Calculated properties

CO2 (P42/mnm), at 9 GPa | optB88-vdW | volume 7.8 Å³ per atom; vs experiment: CO2 (Pa-3) at ambient pressure: volume 14.82 Å³/atom (150 K, diffraction)
W2Mo2GeSi7 (Pm) | PBE | volume 13.9 Å³ per atom
Fe₃Y (R-3m), -0.8% biaxial strain in the (0001) plane | PBE | magnetic moment 1.35 μB per atom; vs experiment: unstrained Fe3Y (R-3m): saturation moment per atom 1.25 μB
Fe₂PBr (R-3m), at 6 GPa | PET-OMat-S (machine-learned potential) | volume 14.4 Å³ per atom
Co₉SmGe₄ (I4/mcm) | PBE | lattice constant a 7.873 Å | lattice constant c 11.81 Å
TiVCN (R3m), +1.2% uniaxial strain along [0001] | PET-OMAD-S (machine-learned potential) | energy relative to the unstrained cell 1.586 meV/atom | uniaxial stress, positive in tension 4.755 GPa
Cr₂O₃ (R-3c), -0.75% uniaxial strain along [0001] | PBEsol | mean transverse strain 0.320 %
SnSi₂Ge₃ (P3m1) | revPBE (remark: doubtful) | elastic constant C44 40.27 GPa | Poisson's ratio (Hill average) 0.266 | Vickers hardness (empirical estimate) 4.869 GPa | longitudinal speed of sound in a polycrystal 4.875 km/s | transverse speed of sound in a polycrystal 2.751 km/s | elastic Debye temperature 309.5 K
HfS2 (Pa-3) | PET-MAD-S 1.6 (machine-learned potential) | formation energy -1.58 eV per atom
GeSb₂Se₄ (R-3m), -1.5% biaxial strain in the (0001) plane | PBE (remark: doubtful) | density of states within about 0.2 eV of the Fermi level 0.366 states/eV per atom
CsCl-type LiPd (Pm-3m) | MACE-MPA-0 (machine-learned potential) | shear modulus (Hill average) 31.13 GPa | Young's modulus (Hill average) 79.90 GPa | elastic constant C11 84.39 GPa | elastic constant C12 50.02 GPa | elastic constant C44 46.31 GPa | Poisson's ratio (Hill average) 0.283
HfGe₂SiO₈ (Pmmm) | SevenNet-l3i5 (machine-learned potential) | lowest optical phonon at the zone centre (negative if imaginary) 83.33 cm⁻¹
ordered Mo₀.₅W₀.₅O₃ (P4mm), +2.25% biaxial strain in the (001) plane | PBEsol | volume 14.3 Å³ per atom
ordered BaZr₀.₅Ti₀.₅O₃ (P4/mmm), -1.5% uniaxial strain along [110] | PBE0 | computed band gap 4.02 eV; vs experiment: unstrained BaZr0.5Ti0.5O3 (alloy, Pm-3m): band gap 3.3 eV (diffuse reflectance)
rock-salt CdSe | LDA | density of states within about 0.2 eV of the Fermi level 0.333 states/eV per atom | mean Fermi velocity 4.387 10⁵ m/s
Pd₃Ti₂ (Cmcm) | PBEsol | lattice constant a 14.09 Å | lattice constant b 4.686 Å | lattice constant c 4.560 Å | density 9.159 g/cm³ | mean distance to the nearest neighbour 2.611 Å | shortest distance from Ti to its first shell of neighbours 2.589 Å; vs experiment: a = 14.33, b = 4.64, c = 4.61 Å (diffraction, on the paper's own axes)
Hf₃CN₂ (P-3m1), +2% uniaxial strain along [0001], other dimensions held | LDA | density of states within about 0.2 eV of the Fermi level 0.269 states/eV per atom | energy relative to the unstrained cell 6.634 meV/atom | uniaxial stress, positive in tension 9.485 GPa
Nb2S3Se (P3m1) | PBE+D3(BJ) | lowest optical phonon at the zone centre (negative if imaginary) 11.28 cm⁻¹
zinc-blende Si₀.₅Ge₀.₅ | HSE06 | computed band gap 1.13 eV; vs experiment: Si0.5Ge0.5 (alloy, amorphous): optical gap 1.45 eV (film, hydrogenated a-Si,Ge:H, about 50 at.% Ge, glow discharge, Tauc plot)
ordered MgS₀.₅Se₀.₅ (R-3m) | PBEsol | density 3.527 g/cm³ | mean distance to the nearest neighbour 2.641 Å | lattice constant a 3.759 Å | lattice constant c 18.42 Å | mean distance from the Mg site to its 6 nearest neighbours 2.659 Å
tetragonal LaC2 (I4/mmm) | PW91 | density of states within about 0.2 eV of the Fermi level 0.349 states/eV per atom | mean Fermi velocity 6.999 10⁵ m/s
NaPSeTe (R3m) | PBEsol (remark: doubtful) | hole mass (harmonic mean over directions) 0.718 m_e
ordered In₀.₅Al₀.₅P₀.₅Sb₀.₅ (R3m), +2.4% biaxial strain in the (0001) plane | PBEsol | strain normal to the (0001) plane -1.337 %
RbYOS (Pmm2) | PBEsol | static dielectric constant 7.0